- RuPtNi4Si6 (space group Pmm2): HISS+SOC theoretical bandgap 0.0 eV
- NaCuBi2O2Se2 (space group P-4m2): WC theoretical bandgap 0.5 eV
- Ag2SbF8 (space group C2/m): OFR2 theoretical bandgap 0.0 eV
- MgPb3Se2Te2 (space group Cmm2): r2SCANh theoretical bandgap 1.2 eV
- intermetallic Mg3La3NiPd2 (space group P-62m), biaxially strained by +2% in the (10-10) plane: HSE06 theoretical bandgap 0.0 eV
- HfZrTi2Te8 (hafnium zirconium titanium telluride) (space group P2/m), under uniaxial strain of -2.25% in the [100] direction, other dimensions fixed: HSE06+D3(BJ) theoretical bandgap 0.0 eV
- tellurium (Te) (space group P4_1): GW (G₀W₀@r2SCAN) theoretical bandgap 0.6 eV; vs experimental value: Te (helical chains): band gap = 0.33 eV
- SrIr2O6 (strontium iridium oxide) (space group P-31m): HSE06 theoretical bandgap 0.0 eV
- intermetallic CoNi4 (space group I4/m), +1.5% [110]/[001] shear strain: HISS theoretical bandgap 0.0 eV
- merenskyite (palladium ditelluride), ε_biax = +3% in the (10-10) plane, all other strains zero: HSE06 theoretical bandgap 0.0 eV; vs experimental value: unstrained PdTe2 (P-3m1): band gap = 0 eV (a metal, no gap)
- Ga8P4As3Sb (space group P3m1): HSE06 theoretical bandgap 0.4 eV
- intermetallic Mo2IrAg2Pt3 (space group Pmm2), [001] axis strained uniaxially by -1%: HSE06 theoretical bandgap 0.0 eV
- Cu2SiS3 (space group Cm): r2SCAN0 theoretical bandgap 1.3 eV; vs experimental value: Cu2SiS3 (phase not stated): band gap = 2.56 eV
- CuNi2VS4 (copper nickel vanadium sulfide) (space group P-42m): PBEsol theoretical bandgap 0.0 eV
- BiSe2 (space group P-1), at 2 GPa: HSE12+SOC theoretical bandgap 0.4 eV
- WTeO6 (space group R-3): HSE06 theoretical bandgap 3.4 eV